DFT results

compound; symmetry; functional; result; experiment
Nb₂O₁₇Zr₆; C2; DFT-HSE06; "calculated least direct gap 4.55 eV; calculated band gap with spin-orbit coupling 4.45 eV"; -
AgH₂PS; P4₁; r2SCANh; "calculated least direct gap 2.70 eV; density 3.16 g/cm³; energy above competing phases 29 meV/atom"; -
Ga2GeO5; P-1; DFT-HSE06; calculated least direct gap 4.70 eV; -
La₂O₇Th₂; Fd3̄m; DFT-HSE06; calculated least direct gap 3.53 eV; -
Al₄Ga₂O₉; P3̄c1; DFT-HSE06; calculated least direct gap 6.67 eV; -
Si3N4; R3; DFT-r2SCAN; calculated least direct gap 3.98 eV; Si3N4 (c (cubic), Fd-3m): band gap = 4.8 eV
BaN₂Zr; P4/nmm; DFT-HSE06; "calculated least direct gap 2.10 eV; calculated band gap with spin-orbit coupling 2.04 eV; density 5.88 g/cm³; energy above competing phases -135 meV/atom"; smallest direct gap = 1.99 eV (298 K, diffuse reflectance), band gap = 1.97 eV (polycrystal, optical absorption edge)
magnesium telluride; F4̄3m; HSEsol; "calculated least direct gap 3.25 eV; density 3.80 g/cm³"; "band gap = 3.4 eV (zincblende, direct, low temperature); MgTe (wurtzite, P63mc): density = 3.85 g/cm³"
KCu2PSe4; P3121; DFT-HSE06; calculated least direct gap 2.03 eV; -
monoclinic AlGaO₃; -; DFT-HSE06; "calculated least direct gap 5.22 eV; calculated band gap with spin-orbit coupling 5.15 eV; density 4.89 g/cm³; energy above competing phases 1 meV/atom"; AlGaO3 (alloy, R-3c): band gap = 6.45 eV (film, XPS energy-loss onset)
Cs2Ca2SbAs; Pmma; DFT-HSE06; "calculated least direct gap 2.27 eV; calculated band gap with spin-orbit coupling 2.07 eV"; -
aluminum arsenide; Pbca; DFT-HSE06; "calculated least direct gap 2.71 eV; calculated band gap with spin-orbit coupling 2.34 eV"; "AlAs (cubic, F-43m): band gap = 2.16 eV (indirect); AlAs (zinc blende, F-43m): smallest direct gap = 3.03 eV (300 K)"
CsNaSe₂; P6₃/mmc; DFT-HSE06; "calculated least direct gap 1.49 eV; calculated band gap with spin-orbit coupling 1.34 eV"; -
Sr3Lu2Si3O12; Ia-3d; DFT-HSE06; calculated least direct gap 5.22 eV; -
forsterite (Mg2SiO4); Pnma; HSEsol; "calculated least direct gap 6.71 eV; density 3.29 g/cm³; energy above competing phases -24 meV/atom"; band gap = 8.8 eV (forsterite, 298 K, approximate value), density = 3.2 g/cm³ (theoretical density)
Ni₃O₁₀Sr₄; P2₁/c; DFT-HSE06; calculated least direct gap 2.26 eV; -
BiCs₃S₃; P2₁3; DFT-HSE06; "calculated least direct gap 3.30 eV; calculated band gap with spin-orbit coupling 3.06 eV"; -
CuHf₂N₅Sc₂; R3̄m; DFT-HSE06; "calculated least direct gap 1.85 eV; calculated band gap with spin-orbit coupling 1.54 eV"; -
CrGa₂La₃O₉; C2; DFT-r2SCAN; calculated least direct gap 3.16 eV; -
ZnPa2O6; P-31m; r2SCANh; "calculated least direct gap 4.25 eV; density 8.20 g/cm³; energy above competing phases 301 meV/atom"; -
LaH3; Pm-3m; DFT-HSE06; "calculated least direct gap 3.36 eV; density 2.38 g/cm³"; "LaH3 (Fm-3m): optical gap = 1.87 eV; LaH3 (cubic, Fm-3m): density = 5.36 g/cm³ (298 K)"
Pb2P2S6; P21/c; DFT-r2SCAN; calculated least direct gap 2.70 eV; band gap = 2.57 eV
Cs2MgSiS4; P2/c; DFT-HSE06; "calculated least direct gap 4.27 eV; density 2.84 g/cm³; energy above competing phases -4 meV/atom"; -
CaLi₂Mg₁₀N₁₂Sr₃Y₂; P3m1; DFT-r2SCAN; calculated least direct gap 1.39 eV; -